Computed values

| compound | symmetry | system | theory | remark | result | measured |
|---|---|---|---|---|---|---|
| SnGe3Se8 | C2 | Si substituting for Ge (site 2 of 2), 8.33% Si | TPSSh | - | theoretical widest gap near the Fermi level 2.437 eV; theoretical gap between filled and empty levels 2.437 eV | - |
| Ag$_{4}$Zn | C2/m | (110)-oriented surface, 10.2 Å thick film | r²SCAN | - | surface energy 1.1 J/m2 | - |
| ScAsSe | Pnma | (001)-oriented surface, 4.5 Å thick film | r²SCAN | - | surface energy 0.4 J/m2 | - |
| ordered Cd$_{0.8}$Mg$_{0.2}$Se$_{0.1}$S$_{0.1}$Te$_{0.8}$ | P1 | - | r²SCAN | - | formation energy -0.7 eV/atom | - |
| ZrNbNO$_{3}$ | P2$_{1}$ | (100)-oriented surface, 5.0 Å thick film | PBEsol+DMFT | - | largest lasting moment of a d shell in the paramagnet 0.056 μB; largest instantaneous moment of a d shell 1.419 μB | - |
| Pt$_{4}$Pd$_{3}$Al | I4/mmm | V$_\text{Pd}^{0}$ center (next to 4 Al and 8 Pt), supercell of 32 atoms | HSE06 | - | density of states within about 0.4 eV of the Fermi level 0.696 states/eV per atom | - |
| LaBiO$_{2}$Se | P2$_{1}$/m | - | HSEsol+SOC | - | theoretical band gap 2.6 eV | - |
| RaCd$_{2}$P$_{2}$ | I4/mmm | V$_\text{Cd}^{0}$ center, supercell of 25 atoms | MS-PBEl | - | theoretical widest gap near the Fermi level 0.773 eV; theoretical gap between filled and empty levels 0.000 eV | - |
| Pt$_{4}$Ni$_{3}$Al$_{2}$ | C2/m | Au$_\text{Pt}$ center (next to 4 Al, 4 Ni and 4 Pt), 1 out of 16 | r²SCAN | - | lattice constant a 8.070 Å; lattice constant b 3.860 Å; lattice constant c 7.916 Å; mean distance from the doped site to its 12 nearest neighbours 2.709 Å; change in volume per atom 0.446 % | - |
| NbW2MoSe8 | Cm | neutral W vacancy (site 1 of 2), 24-atom cell | optB88-vdW | - | density of states within about 0.4 eV of the Fermi level 0.185 states/eV per atom | - |
| PdAu$_{3}$In | Cmcm | (110)-oriented surface, 8.0 Å thick film | HSE06 | doubtful: it includes the strain energy of another functional's geometry | surface energy 1.2 J/m2 | - |
| Ca3PClBr2 | P4/mmm | - | PET-OMAD-S (machine-learned potential) | - | shear modulus (Hill average) 26.78 GPa; Young's modulus (Hill average) 65.08 GPa; elastic constant C11 96.54 GPa; elastic constant C12 11.36 GPa; elastic constant C13 9.48 GPa; elastic constant C33 89.41 GPa | - |
| Y9In3N2 | P-3m1 | P substituting for N, 1 in 4 | HSE06 | - | substitution energy 1.2 eV | - |
| ordered Ga$_{0.6}$Al$_{0.4}$P$_{0.6}$Sb$_{0.4}$ | R3m | (11$\bar{2}$0)-oriented surface, 6.1 Å thick film | HSE06 | - | ionization energy 5.5 eV | - |
| YSc$_{2}$In$_{3}$N$_{6}$ | P4mm | - | HSE06 | - | theoretical widest gap near the Fermi level 1.444 eV; theoretical gap between filled and empty levels 1.444 eV | - |
| WReS$_{4}$ | - | I$_\text{S}$ center (site 3 of 4) in a sheet, 1 out of 24 | r²SCAN | doubtful: a missing or small moment may come from starting with too little spin, or none | work function 5.7 eV | - |
| SrCuSi$_{3}$ | I4mm | As$_\text{Si}$ center (5-fold site), 1 out of 27 | r²SCAN | - | substitution energy -0.1 eV | - |
| antifluorite Mg$_{2}$Si | - | (311)-oriented surface, 22.9 Å thick film | HSE12s | - | theoretical smallest direct gap 0.368 eV | bulk Mg2Si (Fm-3m): smallest direct gap = 2.17 eV (roughly, at 77 K, by reflectivity) |
| Pt6Pd4Si5 | C2 | Ir substituting for Pt (site 5 of 6), 1 in 12 | MACE-MPA-0 (machine-learned potential) | - | substitution energy 0.2 eV | - |
| Pt$_{2}$Ni$_{3}$B$_{2}$ | C2/m | - | PET-OMat-S (machine-learned potential) | - | lowest optical phonon at the zone centre (negative if imaginary) 86.63 cm⁻¹ | - |
| RbNbCl$_{6}$ | R$\bar{3}$ | - | PBEsol | - | elastic constant C33 28.01 GPa; elastic constant C44 6.93 GPa; Poisson's ratio (Hill average) 0.279; longitudinal speed of sound in a polycrystal 2.538 km/s; transverse speed of sound in a polycrystal 1.406 km/s; elastic Debye temperature 155.4 K | - |
| ordered CaSnAs$_{0.5}$P$_{0.5}$ | - | (110) film, roughly 12 Å in thickness, outermost Ca sites occupied by Ba | PBEsol | - | work function 2.9 eV | - |
| Y$_{4}$CuIn | P2$_{1}$/m | (001)-oriented surface, 8.4 Å thick film | HISS | - | work function 3.8 eV | - |
| ordered NaTa$_{0.5}$Nb$_{0.5}$O$_{3}$ | R3 | - | r²SCAN | doubtful: two programs disagree under PBEsol | mean distance to the nearest neighbour 2.005 Å | - |